Crystal; Symmetry; Case; Theory; Result; experimental value
Sc2CuO4; I4/mmm; -; PBEsol+DMFT; calculated bandgap 0.0 eV; -
Na2MgHgF6; R3; R3 ordering, 77% unlike pairs; hybrid DFT (HSE06); "crystal density 4.728 g/cm^3; average nearest-neighbor distance 2.079 Å; length of lattice vector a 5.640 Å; unit cell dimension c 29.45 Å"; -
C7H4NiO2S7; C2/c; -; optB88-vdW+U; V/N 15 Å^3/atom; volume 15.38 Å³/atom (diffraction)
β-iron monoboride; Pnma; -; PET-OMat-S (machine-learned potential); B_0 249 GPa; bulk modulus 248 GPa (powder, X-ray diffraction in a diamond anvil cell to 24 GPa)